## cesium gallium hydride (CsGaH4) in #62, (1 0 0) face, 9.9 Å slab
r2SCAN results
electron affinity (EA): 1.1 eV

## (10-11)-oriented hcp nickel surface, 9.4 Å slab
PBEsol results
surface formation energy: 2.4 J m⁻²
experiment: Ni (fcc, Fm-3m): mean surface energy 2.27 J/m² (best value, extrapolated to 0 K)

## VPd12Ag3 in P4/mmm, neutral V-on-Ag antisite (site 1 of 2), 32-atom cell, from the pure elements
SevenNet-0 (machine-learned potential) results
formation enthalpy: -1.0 eV

## La2Zr2O7 in Fd-3m, Br substituting for O (next to 4 La), 1 in 28
r2SCAN results
total spin moment per cell: 1 μ_B
maximum site-projected spin moment: 0.101 μ_B

## tantalum silicide (Ta3Si2) in #127
MS-B86bl results
mean atomic volume: 16 Å³/atom

## (0 1 0)-oriented intermetallic Ti3Ru surface in #63, 4.4 Å slab
HSE12s results
work function Φ: 4.3 eV

## Al3Ga3N4P2 in #115
r2SCANh results
theoretical width of the largest electronic gap close to EF: 1.350 eV
theoretical HOMO-LUMO energy gap ΔEHL: 1.350 eV

## tetradymite-type Bi2Se2Te, point defect Na_Bi, 1-in-14 replacement
HSE06 results
remark: doubtful: the k-mesh, or the interpolation on it, may be too coarse
theoretical width of the largest electronic gap close to EF: 1.248 eV
experiment: undoped Bi2Se2Te (alloy, R-3m): band gap 0.25 eV (ARPES at 10-80 K)

## lead metastannate in #15, point defect V_Sn⁰ (site 1 of 2), 40-site supercell
PBEsol results
theoretical width of the largest electronic gap close to EF: 0.704 eV
theoretical HOMO-LUMO energy gap ΔEHL: 0.704 eV
experiment: undoped PbSnO3 (Fd-3m): band gap 2.8 eV (powder, UV-vis diffuse reflectance)

## hafnium zirconium nitride (Hf2ZrN) in #52, (1 1 0) face, 9.4 Å slab
BEEF-vdW results
N(E) within ~0.2 eV of EF: 0.851 states/eV per atom

## lanthanum indium oxide (La4In2O) in #139
PBEsol results
N(E) within ~0.4 eV of EF: 0.969 states/eV per atom

## RhNi4 in I4/m, (101) surface, 9.0 Å film
HSE06 results
remark: doubtful: the cells may be in different spin or electronic states, so their differences needn't come from the stated change
work function Φ: 4.3 eV

## Sn3GeSSe7 in #156, point defect Te_Se (site 7 of 7), 1-in-28 replacement
rMS-RPBEl results
remark: doubtful: it includes the strain energy of another functional's geometry
substitutional energy: 0.5 eV

## intermetallic Zr4RuRh in #123
PBEsol results
N(E) within ~0.2 eV of EF: 0.790 states/eV per atom
Voigt–Reuss–Hill shear modulus: 64.45 GPa
VRH-averaged elastic modulus E: 168.9 GPa
c11: 256.6 GPa
c12: 106.9 GPa
c13: 103.5 GPa

## (0 0 1)-oriented intermetallic Pd2Ni surface in #139, 16.3 Å slab
MACE-MPA-0 (machine-learned potential) results
surface formation energy: 1.5 J m⁻²

## calcium magnesium ruthenium oxide (Ca2MgRuO6) in #12
r2SCAN results
length of lattice vector a: 9.356 Å
b-axis length: 5.443 Å
c: 5.476 Å

## (1 1 0)-oriented intermetallic MgScHfFe surface in #99, 10.8 Å slab
mTASK results
theoretical band gap Eg: 0.0 eV

## intermetallic Zr6PdSn2 in #157, point defect Bi_Sn, 1-in-6 replacement
r2SCAN+SOC results
remark: doubtful: it includes the strain energy of another functional's geometry
substitutional energy: 0.3 eV

## kotulskite (palladium monotelluride)
TM results
remark: doubtful: it includes the strain energy of another functional's geometry
formation energy: -0.3 eV atom⁻¹
experiment: formation enthalpy -39 kJ/mol (298 K)

## TaW2MoP4 in P-6m2
rev-vdW-DF2 results
N(E) within ~0.4 eV of EF: 0.404 states/eV per atom

## VW2Cr3 in P4/mmm, (110) surface, 4.2 Å film
MACE-MPA-0 (machine-learned potential) results
surface formation energy: 2.7 J m⁻²

## (1 1 0)-oriented intermetallic CrMnAl2 surface in #99, 10.2 Å slab
HSEsol results
remark: doubtful: it includes the strain energy of another functional's geometry
surface formation energy: 2.2 J m⁻²

## (1 0 1)-oriented intermetallic Hf4CuGa surface in #124, 4.0 Å slab
PBEsol results
work function Φ: 3.8 eV

## intermetallic NbAu in #67
MS-PBEl results
N(E) within ~0.2 eV of EF: 0.651 states/eV per atom
mean Fermi velocity ⟨vF⟩: 5.106 10⁵ m/s